## orthorhombic Y-Sc-Ru compound Y2ScRu in #62
r²SCAN results
shear modulus of elasticity: 31 GPa
Young's modulus of elasticity: 81 GPa

## α-P4S3 in Pnma, (210) surface
r²SCAN+rVV10 results
E_surf: 0.14 J m-2

## orthorhombic Ge3Se4(010) in #19
r²SCAN+rVV10 results
E_surf: 0.25 J m-2

## tetragonal copper cadmium oxide (Cu2CdO4) in #88
r²SCAN+U results
elongation of the equilibrium morphology: 1.16
flatness of the equilibrium crystal habit: 1
percentage area of the main crystallographic form in the equilibrium habit: 32 %
mean surface energy of the equilibrium morphology: 1.38 J m-2
ΔEf (5 nm particle): -0.731 eV per atom
area fraction of {001} facets in the Wulff shape: 4.6 %

## monoclinic scandium monosilicate (Sc2SiO5) in #15, (100) slab
HSE06, as a correction to r²SCAN results
remark: about 0.4 eV more on a face of like energy
HSE06 electron affinity: 1.17 eV
IP_HSE06: 7.67 eV

## trigonal strontium magnesium tantalum oxide (Sr7MgTa32O88) in #149
r²SCAN results
calculated Eg: 4.00 eV

## triclinic Sc-Ni compound Sc3Ni2(100) in #2, non-spin-polarized
r²SCAN results
E_surf: 1.35 J m-2

## cubic elemental chromium (Cr) in #229, non-spin-polarized
r²SCAN+rVV10 results
average volume per atom: 11.2 Å³ per atom
lab value: Cr (Im-3m): volume = 11.99 Å³/atom (diffraction)

## cubic Zr4BN3 in #221
r²SCAN results
theoretical density: 6.87 g/cm3
cohesive energy: 7.08 eV per atom
density of states at the Fermi energy: 0.297 per eV per atom

## monoclinic MoSmO4Cl in #12
HSE results
average volume per atom: 18.2 Å³ per atom

## GdTl in P4/mmm
r²SCAN results
formation energy E_f of the most favorable swap defect between two different elements: 2.06 eV

## orthorhombic Y-Th-Pd compound YThPd2 in #38
r²SCAN results
shear modulus of elasticity: 21 GPa
Young's modulus of elasticity: 58 GPa

## triclinic calcium cobalt gallium oxide (Ca3Co16GaO32) in #1
r²SCAN+U results
K0: 110 GPa

## LaLuO3 in Pnma, (100) surface
r²SCAN+rVV10 results
semi-local DFT electron affinity (EA): 0.99 eV
semi-local DFT ionization potential (IP): 5.66 eV

## monoclinic CdCu2GeTe2Se2(111) in #5
r²SCAN+rVV10 results
remark: may be polar
E_surf: 0.55 J m-2

## Tl5I2Cl3 in C2/m
HSE results
calculated Eg: 2.71 eV